First-principles data

monoclinic ClKO3; BLYP; V/N: 19.8 A^3/atom [measured: volume 17.05 Å³/atom (diffraction)]
OsAl2 (space group I4/mmm); PET-MAD (a learned potential that was trained on r2SCAN), at its own relaxed structure and not DFT's; V/N: 13.9 A^3/atom
tetragonal Na3PS4 (space group P-42_1c, no. 114); revPBE; V/N: 23.4 A^3/atom [measured: volume 21.44 Å³/atom (300 K, diffraction)]
B2HfO5 (space group P2_1/c, no. 14); B3LYP; V/N: 8.7 A^3/atom
Ge3NaP3 (space group Pmc2_1, no. 26); rev-vdW-DF2; V/N: 22.6 A^3/atom [measured: volume 22.51 Å³/atom (93 K, diffraction)]
AsI3 (space group R-3, no. 148); rVV10 (remark: it relaxed far from the starting structure); V/N: 37.9 A^3/atom [measured: volume 40.19 Å³/atom (diffraction)]
RbInS2 (space group C2/c); rVV10; V/N: 30.2 A^3/atom [measured: volume 29.33 Å³/atom (diffraction)]
Ag2BaS4Sn (space group I222, no. 23); revPBE+D3; V/N: 24.1 A^3/atom [measured: volume 24.78 Å³/atom (diffraction)]
spinel CdCr2Se4 (space group Fd-3m, no. 227); r²SCAN; V/N: 22.5 A^3/atom [measured: volume 22.12 Å³/atom (diffraction)]
CoSb3 (space group Im-3, no. 204); AM05; V/N: 22.6 A^3/atom [measured: volume 23.05 Å³/atom (diffraction)]
Y5Si3 (space group P63/mcm); LDA; V/N: 23.2 A^3/atom
NaO6ScSe2 (space group Pnma, no. 62); BLYP; V/N: 15.7 A^3/atom [measured: volume 14.24 Å³/atom (298 K, diffraction)]
Ti3GeC2 (space group P63/mmc); vdW-DF-cx; V/N: 12.1 A^3/atom
tetragonal SeTl; r2SCAN0; V/N: 29.1 A^3/atom [measured: volume 28.02 Å³/atom (diffraction)]
Ba2Ge2O8Ti (space group Cmm2, no. 35); RPBE; V/N: 17.1 A^3/atom [measured: volume 15.61 Å³/atom (diffraction)]
B20 AlPt; PET-OMATPES (a learned potential that was trained on r2SCAN), at its own relaxed structure and not DFT's; V/N: 14.5 A^3/atom